Q: What does LDA give for the point defect C(N) (site 3 of 8) in ordered Ge0.5Si2.5N4 (space group No. 6) (site fraction 1/16)?
A: The total magnetic moment per cell is 1 μ_B and the maximum local spin moment is 0.734 μ_B.

Q: What does PBE+D3(BJ) give for a sheet of ZrSnS2Se2 (space group Pm) (2 layers)?
A: The energy of cleavage is 0.37 J/m2.

Q: What does PBEsol give for a neutral Sc vacancy in ScTaB4 (space group Pmmm) (under -1.5% of biaxial strain in the (001) plane ({10-10} on the underlying hexagonal axes), 24-atom cell, from the pure elements) (remark: doubtful: it includes the strain energy of another functional's geometry)?
A: The E_f is 5.09 eV.

Q: What does PBEsol give for the (010) surface plane of gamma-TeO2 (space group No. 19) (film 10.2 angstroms in thickness)?
A: The theoretical Eg is 2.83 eV.
When bulk TeO2 (amorphous) is measured, the optical gap is 3.79 eV (bulk glass).

Q: What does RPBE give for a (10-11)-cut slab of Sb (ca. 11 Å thick, outermost antimony exchanged for bismuth) (remark: doubtful: a label or description may not fit the structure that was computed)?
A: The theoretical Eg is 0.00 eV.

Task: estimate the rev-vdW-DF2 result for an atomically thin sheet of CdCl2 (space group No. 166) (number of layers: 2).
Answer: theoretical Eg 3.57 eV
Experimentally, bulk CdCl2 (R-3m) has a band gap of 6.4 eV (single crystal, near-normal-incidence reflectance).

Q: What does PBEsol give for NbSi2C3 (space group P3m1)?
A: The length of lattice vector a is 3.149 Å, the c is 8.058 Å, the ρ_calc is 4.441 g/cm^3, the mean NN distance is 1.927 Å and the smallest interatomic separation is 1.902 Å.

Task: estimate the HSE06@PBE result for the point defect O(Cl) (site 2 of 4) in BaMgF2Cl2 (space group No. 8) (site fraction 1/8) (remark: doubtful).
Answer: theoretical widest gap in the density of states around EF 3.574 eV

Q: What does rev-vdW-DF2 give for the (001) surface plane of FeB-type TiSi (film 4.9 angstroms in thickness) (remark: doubtful: it includes the strain energy of another functional's geometry)?
A: The E_surf is 2.63 J/m2.

Q: What does revPBE give for the neutral point defect v(Ti) (site 1 of 2) in ordered Zr0.25Ti0.75Si2 (space group No. 8) (24-atom supercell)?
A: The N(E) within ~0.4 eV of EF is 0.307 states/eV per atom.

Task: estimate the PW91 result for ordered LiMg0.75Cd0.25 (space group No. 166) (remark: doubtful: it includes the strain energy of another functional's geometry).
Answer: E_f -0.11 eV per atom

Q: What does PBEsol give for the (010) surface plane of AgInBi (space group No. 44) (film 8.4 angstroms in thickness)?
A: The mean NN distance is 2.939 Å, the slab thickness d between the centres of the outermost atoms is 7.784 Å and the smallest interatomic separation is 2.880 Å.

Q: What does SevenNet-0 (machine-learned potential) give for the (100) surface plane of pyrite PdSe2 (film 12.6 angstroms in thickness)?
A: The E_surf is -0.02 J/m2.

Task: estimate the rev-vdW-DF2 result for an atomically thin sheet of In5GaSe4S2 (space group No. 8) (number of layers: 2).
Answer: energy of cleavage 0.27 J/m2

Task: estimate the PW91 result for face-centered cubic Pd (remark: doubtful).
Answer: N(E) within ~0.4 eV of EF 1.655 states/eV per atom

Task: estimate the PBE+D3 result for a sheet of AgAlCl4 (space group C2/m) (2 layers).
Answer: harmonic mean of the directional hole effective masses 2.254 m0